C5H9N2O8Tm (C2221): theory against experiment

Volume: calculated: r2SCAN+rVV10 9.89 Å³/atom | lab: 10.21 Å³/atom (296 K, diffraction)